Simulation summary

Calculations on a 2D form of Ge1 Se1 Sn1 Te1 in Pm (number of layers: 1) with rev-vdW-DF2 (remark: doubtful) yield an electron affinity of 3.61 eV.
With AM05, we obtain for the (100) surface of anatase-type ZrO$_{2}$ (6.0-Å-thick slab) an electron affinity of 2.93 eV. Experimentally, ZrO2 (phase not stated) has an electron affinity of 2.07 eV.
Calculations on a 2D form of S1 Se1 W1 in P3m1 (2-layer) with PBE+D3(BJ) yield an electron affinity of 3.41 eV.
With PBE+D4, we obtain for the (10-10) surface of wurtzite BP in P6$_{3}$mc (13.8-Å-thick slab) an electron affinity of 4.49 eV.
With DFT (r2SCAN), we obtain for the (0001) surface of β-Si3N4 in P63/m (7.3 Å film) an electron affinity of 3.71 eV. When Si3N4 (amorphous) is measured, the electron affinity is 2.1 eV.
Calculations on the (11-20) surface of indium aluminum oxide InAlO$_{3}$ in R3c (10.3-Å-thick slab) with DFT (PBE) yield an electron affinity of 4.69 eV.
With DFT (r2SCAN), we obtain for the (11-20) surface of As1 In3 P2 in P3m1 (4.2-Å-thick slab) an electron affinity of 3.49 eV.
With DFT (PBE), we obtain for the (010) surface of indium gallium aluminum nitride In$_{2}$GaAlN$_{4}$ in Cm (8.4-Å-thick slab) an electron affinity of 4.53 eV.
With DFT (PBE), we obtain for the (110) surface of Pb2SSe in P4/mmm (12.0 Å film) an electron affinity of 3.37 eV.
With DFT (PBEsol), we obtain for the (10-10) surface of hexagonal-diamond Ge (10.4 Å slab, dangling bonds saturated with H) an electron affinity of 3.63 eV.
Calculations on the (11-20) surface of C1 Ge1 Si1 Sn1 in P3m1 (3.7-Å-thick slab) with DFT (PBE) yield an electron affinity of 4.01 eV.
With DFT (r2SCAN), we obtain for a 2D form of α-GeS (3-layer) an electron affinity of 3.54 eV. In the lab, GeS (Pnma) shows an electron affinity of 4.11 eV (photoemission ionisation energy minus band gap).